When ordered Sn0.125Ge0.875 (space group Pmm2, #25) (biaxial ε∥ = +1.6%, (001) plane) is calculated with DFT-PBE, the lattice constant a is 4.212 Å, the lattice constant b is 13.86 Å, the lattice constant c is 7.127 Å, the density is 5.008 g/cm³, the mean distance to the nearest neighbour is 2.535 Å and the shortest distance from Sn to its first shell of neighbours is 2.624 Å.
We ran PBE+U on Mn3 Na1 Ni1 O8 (space group Cm, #8) and found that its largest spin moment on one atom is 3.300 μB.
Experiment gives unstrained AlTaO4 (Pbcn) a volume of 10.06 Å³/atom (diffraction). We ran DFT-PBEsol on alumotantite (AlTaO4) (biaxial ε∥ = -0.8%, (010) plane) and found that its volume is 9.9 Å³ per atom.
In the lab, NaNbO3 (Pbcm) shows an optical gap of 3.5 eV (at an unstated temperature, by electron energy-loss spectroscopy, on a polycrystal). When T1-phase NaNbO3 is calculated with DFT-PBE, the theoretical band gap is 1.84 eV.
We ran MACE-MPA-0 (machine-learned potential) on TiTa3O8 (space group P4/mmm) (remark: without LO-TO splitting) and found that its top optical phonon is 585 cm⁻¹.
When Ni3 Pd1 Si4 (space group Pm, #6) is calculated with DFT-PBE (remark: doubtful: it includes the strain energy of another functional's geometry), the energy of formation is -0.48 eV per atom.
We ran DFT-PBE on ordered Ta0.5Nb0.5Co3 (space group P4/mmm, #123) and found that its lattice constant a is 3.631 Å, its lattice constant c is 7.262 Å, its density is 10.88 g/cm³, its mean distance to the nearest neighbour is 2.567 Å, its shortest distance from Ta to its first shell of neighbours is 2.568 Å and its longest distance from Ta to its first shell of neighbours is 2.569 Å.
When Br1 Cl1 Mg4 Sb2 (space group P2/m, #10) is calculated with PET-OMat-S (machine-learned potential) (remark: doubtful: the cells may differ in a second way, such as a distortion that only some of them made, so their differences needn't come from the stated change), the energy of formation is -0.82 eV per atom.
When ordered InP0.2As0.8 (space group I-4, #82) is calculated with MACE-MPA-0 (machine-learned potential), the shear modulus (Hill average) is 22.54 GPa, the Young's modulus (Hill average) is 59.70 GPa, the elastic constant C11 is 80.83 GPa, the elastic constant C12 is 40.72 GPa, the elastic constant C13 is 48.03 GPa and the elastic constant C33 is 73.94 GPa.
When TiMoS2Se2 (space group P3m1) is calculated with PBE+D3(BJ), the lattice constant a is 3.285 Å, the lattice constant c is 12.18 Å, the density is 5.336 g/cm³ and the mean distance to the nearest neighbour is 2.451 Å.
When Ga2 O8 Sc2 Si1 (space group C2/m, #12) is calculated with DFT-PBEsol (remark: doubtful), the hole mass (harmonic mean over directions) is 4.427 m_e.
We ran r2SCAN0 on Al1 O6 Sc3 (space group R-3, #148) and found that its theoretical band gap is 7.09 eV.
When Pt2Re2S7Se (space group P3m1) is calculated with DFT-PBE, the net moment is 0.05 μB per atom.
When AuBiAsBr (space group R3m) is calculated with HSE06@PBE, the theoretical smallest direct gap is 1.506 eV.
When Pt1 Sn4 (space group Ccce, #68) is calculated with rVV10 (remark: doubtful: it includes the strain energy of another functional's geometry), the energy of formation is -0.21 eV per atom.
We ran HSE06@PBE on chalcopyrite BeSiN2 (space group I-42d) (+1.6% uniaxial strain along [001], other dimensions held) and found that its theoretical smallest direct gap is 4.964 eV.